Calculated properties

GaSc₂N₃ (#139), uniaxial strain ε = -1.2% along [001] by DFT (PBEsol) -> lattice parameter a 3.137 Å, unit-cell edge length c 12.99 Å, ρ_calc 5.236 g/cm3, mean nearest-neighbour distance 2.126 Å, min. N–1NN distance 2.124 Å, distance from nitrogen to the furthest atom in its first coordination sphere 2.246 Å
K₂BaS₂ (#164), uniaxial strain ε = +1% along [112̄0] by DFT (PBEsol) -> lattice parameter a 4.810 Å, unit-cell edge length c 7.881 Å, ρ_calc 2.923 g/cm3, mean nearest-neighbour distance 3.074 Å, min. S–1NN distance 3.032 Å, distance from sulfur to the furthest atom in its first coordination sphere 3.305 Å
LiHgH2 (P4/mmm), at 10 GPa by DFT (r2SCAN) -> lattice parameter a 3.769 Å, unit-cell edge length c 2.858 Å, ρ_calc 8.572 g/cm3, mean nearest-neighbour distance 2.005 Å, average distance from the Hg site to its 4 nearest neighbors 1.884 Å
TiAl (titanium aluminide) (#187), -2% equibiaxial strain in (0001) by DFT (PBEsol) -> lattice parameter a 2.788 Å, unit-cell edge length c 4.671 Å, ρ_calc 3.954 g/cm3, mean nearest-neighbour distance 2.788 Å, min. Al–1NN distance 2.788 Å, distance from aluminum to the furthest atom in its first coordination sphere 2.836 Å [observed: unstrained TiAl (P4/mmm): density 3.8 g/cm³ (stoichiometric binary)]
YTaO4 (P-4m2) by DFT (PBEsol) -> lattice parameter a 3.556 Å, unit-cell edge length c 5.335 Å, ρ_calc 8.217 g/cm3, mean nearest-neighbour distance 2.097 Å, minimum nearest-neighbour distance for Ta 2.022 Å [observed: YTaO4 (phase not stated): density 7.5 g/cm³ (Nb-activated phosphor)]
WMoN2 (P63/mmc), +1.5% uniaxial strain along [0001] by DFT (PBEsol) -> lattice parameter a 2.821 Å, unit-cell edge length c 11.60 Å, ρ_calc 12.79 g/cm3, mean nearest-neighbour distance 2.168 Å, min. W–1NN distance 2.206 Å, distance from tungsten to the furthest atom in its first coordination sphere 2.206 Å
Si2GeSn (Cm), +0.5% biaxial strain in the (001) plane by DFT (PBEsol) -> lattice parameter a 21.28 Å, cell parameter along the b axis 4.070 Å, unit-cell edge length c 6.683 Å, ρ_calc 4.260 g/cm3, mean nearest-neighbour distance 2.439 Å, min. Ge–1NN distance 2.382 Å
ZrHfCo₄Si₄ (#12), -1% equibiaxial strain in (010) by DFT (r2SCAN) -> lattice parameter a 10.17 Å, cell parameter along the b axis 3.736 Å, unit-cell edge length c 7.343 Å, ρ_calc 7.886 g/cm3, mean nearest-neighbour distance 2.335 Å, min. Zr–1NN distance 2.865 Å
ZrWHfC₃ (#164), at p = 15 GPa by DFT (PBE) -> lattice parameter a 3.190 Å, unit-cell edge length c 15.47 Å, ρ_calc 11.92 g/cm3, mean nearest-neighbour distance 2.229 Å, average distance from the Zr site to its 6 nearest neighbors 2.291 Å
CuWO4 (P-1), -0.5% uniaxial strain along [010] by DFT (PBE) -> lattice parameter a 4.859 Å, cell parameter along the b axis 4.915 Å, unit-cell edge length c 6.071 Å, ρ_calc 7.271 g/cm3, mean nearest-neighbour distance 1.868 Å, min. O–1NN distance 1.793 Å [observed: CuWO4 (triclinic cuproscheelite, P-1): a = 4.709, b = 5.845, c = 4.884 Å (powder x-ray diffraction, on the paper's own axes); unstrained CuWO4 (P-1): density 7.5 g/cm³ (298 K)]
ordered W₀.₃₇₅Mo₀.₆₂₅N (#8) by DFT (PBE) -> lattice parameter a 9.948 Å, cell parameter along the b axis 5.748 Å, unit-cell edge length c 5.707 Å, ρ_calc 11.64 g/cm3, mean nearest-neighbour distance 2.165 Å, interaxial angle β in the conventional cell 90.08 degrees
Cr (Im-3m) by DFT (PBEsol) -> lattice parameter a 2.817 Å, ρ_calc 7.725 g/cm3, mean nearest-neighbour distance 2.440 Å [observed: a = 2.885 Å (annealed, X-ray diffraction), density 7.18 g/cm³ (293 K)]
Al₂YLaO₆ (#155), uniaxial strain ε = +2% along [0001] by DFT (r2SCAN) -> lattice parameter a 5.299 Å, unit-cell edge length c 13.16 Å, ρ_calc 5.883 g/cm3, mean nearest-neighbour distance 1.993 Å, min. Al–1NN distance 1.896 Å, distance from aluminum to the furthest atom in its first coordination sphere 1.918 Å
Ni₂CoSi₆ (#71), +1.5% equibiaxial strain in (001) by DFT (PBEsol) -> lattice parameter a 3.840 Å, cell parameter along the b axis 5.412 Å, unit-cell edge length c 11.23 Å, ρ_calc 4.906 g/cm3, mean nearest-neighbour distance 2.311 Å, min. Ni–1NN distance 2.324 Å
ordered Cs₀.₅Rb₀.₅I₄ (#7), -2% equibiaxial strain in (001) by DFT (PBE) -> lattice parameter a 10.51 Å, cell parameter along the b axis 8.952 Å, unit-cell edge length c 11.80 Å, ρ_calc 4.033 g/cm3, mean nearest-neighbour distance 3.105 Å, min. I–1NN distance 2.827 Å
sulvanite-type copper tantalum selenide (#215), uniaxial strain ε = -1.5% along [111] by DFT (PBE) -> lattice parameter a 5.708 Å, ρ_calc 6.140 g/cm3, mean nearest-neighbour distance 2.459 Å, min. Ta–1NN distance 2.460 Å, distance from tantalum to the furthest atom in its first coordination sphere 2.461 Å [observed: unstrained Cu3TaSe4 (P-43m): a = 5.661 Å (single crystal, 298 K, single-crystal X-ray diffraction)]
W2GeSi3 (Amm2), -2% uniaxial strain along [100] by DFT (PBE) -> lattice parameter a 4.515 Å, cell parameter along the b axis 4.620 Å, unit-cell edge length c 8.005 Å, ρ_calc 10.43 g/cm3, mean nearest-neighbour distance 2.610 Å, min. W–1NN distance 2.596 Å
monoclinic Cr₃Te₄, -1% equibiaxial strain in (010) by DFT (PBE) -> lattice parameter a 13.96 Å, cell parameter along the b axis 4.031 Å, unit-cell edge length c 6.901 Å, ρ_calc 6.466 g/cm3, mean nearest-neighbour distance 2.743 Å, min. Te–1NN distance 2.712 Å [observed: Cr3Te4 (monoclinic NiAs-derived, ordered Cr vacancies, C2/m): a = 13.985, b = 3.934, c = 6.866 Å (ceramic, 300 K, powder XRD, on the paper's own axes)]
TiSi₆C₇ (#160), uniaxial strain ε = -1.5% along [0001] by DFT (PBEsol) -> lattice parameter a 3.110 Å, unit-cell edge length c 53.03 Å, ρ_calc 3.369 g/cm3, mean nearest-neighbour distance 1.883 Å, min. C–1NN distance 1.860 Å, distance from carbon to the furthest atom in its first coordination sphere 2.029 Å
ordered Ta₁.₅Nb₀.₅O₅ (#38) by DFT (PBEsol) -> lattice parameter a 7.143 Å, cell parameter along the b axis 7.135 Å, unit-cell edge length c 9.468 Å, ρ_calc 5.477 g/cm3, mean nearest-neighbour distance 1.866 Å, min. Nb–1NN distance 1.855 Å
MoAl12 (Im-3) by DFT (PBEsol) -> lattice parameter a 7.536 Å, ρ_calc 3.257 g/cm3, mean nearest-neighbour distance 2.713 Å, min. Al–1NN distance 2.713 Å, distance from aluminum to the furthest atom in its first coordination sphere 2.884 Å [observed: a = 7.575 Å (body-centred cubic), density 3.28 g/cm³ (pycnometric)]
WNbTa₂O₈ (#12), C2/m configuration by DFT (PBE) -> lattice parameter a 9.985 Å, cell parameter along the b axis 5.704 Å, unit-cell edge length c 4.988 Å, ρ_calc 8.963 g/cm3, mean nearest-neighbour distance 2.019 Å
zinc metagermanate ilmenite, at p = 1.5 GPa by DFT (PBEsol) -> lattice parameter a 4.973 Å, unit-cell edge length c 13.78 Å, ρ_calc 6.280 g/cm3, mean nearest-neighbour distance 1.899 Å, min. Ge–1NN distance 1.877 Å, distance from germanium to the furthest atom in its first coordination sphere 1.939 Å [observed: ZnGeO3 (ilmenite type, high-pressure phase, R-3): a = 4.957, c = 13.86 Å]
CrKSe₂ (#166), +1.5% equibiaxial strain in (0001) by DFT (PBE) -> lattice parameter a 3.918 Å, unit-cell edge length c 22.02 Å, ρ_calc 4.239 g/cm3, mean nearest-neighbour distance 2.775 Å, min. Se–1NN distance 2.608 Å, distance from selenium to the furthest atom in its first coordination sphere 2.608 Å [observed: unstrained CrKSe2 (R-3m): a = 3.801, c = 22.056 Å (single crystal, 100 K, single-crystal X-ray diffraction)]
NbTaO₅ (#26), uniaxial strain ε = -4.5% along [100] by DFT (PBEsol) -> lattice parameter a 3.615 Å, cell parameter along the b axis 7.373 Å, unit-cell edge length c 6.287 Å, ρ_calc 7.014 g/cm3, mean nearest-neighbour distance 1.908 Å, min. O–1NN distance 1.885 Å
NbTi (#166), at p = 10 GPa by DFT (PBE) -> lattice parameter a 2.884 Å, unit-cell edge length c 14.03 Å, ρ_calc 6.938 g/cm3, mean nearest-neighbour distance 2.871 Å, min. Ti–1NN distance 2.871 Å, distance from titanium to the furthest atom in its first coordination sphere 2.884 Å
β-iron monoboride, +0.8% equibiaxial strain in (001) by DFT (PBEsol) -> lattice parameter a 5.400 Å, cell parameter along the b axis 2.962 Å, unit-cell edge length c 3.945 Å, ρ_calc 7.016 g/cm3, mean nearest-neighbour distance 1.958 Å, min. B–1NN distance 1.797 Å [observed: FeB (Pnma): a = 5.505 Å (powder XRD, on the paper's own axes); unstrained FeB (Pnma): density 6.75 g/cm³]
CdZnSi (P-6m2), at 4 GPa by DFT (PBE) -> lattice parameter a 4.177 Å, unit-cell edge length c 10.83 Å, ρ_calc 6.266 g/cm3, mean nearest-neighbour distance 2.589 Å, min. Si–1NN distance 2.411 Å, relative volume variation -6.413 %
In₃PAsSb (#44), +1.5% equibiaxial strain in (001) by DFT (PBE) -> lattice parameter a 4.491 Å, cell parameter along the b axis 4.491 Å, unit-cell edge length c 18.35 Å, ρ_calc 5.135 g/cm3, mean nearest-neighbour distance 2.688 Å, min. As–1NN distance 2.694 Å
NbSiC₂ (#156) by DFT (r2SCAN) -> lattice parameter a 3.206 Å, unit-cell edge length c 16.46 Å, ρ_calc 4.930 g/cm3, mean nearest-neighbour distance 1.963 Å
CuSn₂CdO₄ (#99), at p = 2 GPa by rev-vdW-DF2 -> lattice parameter a 3.869 Å, unit-cell edge length c 8.247 Å, ρ_calc 6.420 g/cm3, mean nearest-neighbour distance 2.128 Å, min. O–1NN distance 1.954 Å, distance from oxygen to the furthest atom in its first coordination sphere 2.312 Å
Al₃Cu₂Ru₅ (#10), at p = 5 GPa by DFT (PBEsol) -> lattice parameter a 6.558 Å, cell parameter along the b axis 2.940 Å, unit-cell edge length c 6.572 Å, ρ_calc 9.348 g/cm3, mean nearest-neighbour distance 2.529 Å, min. Ru–1NN distance 2.523 Å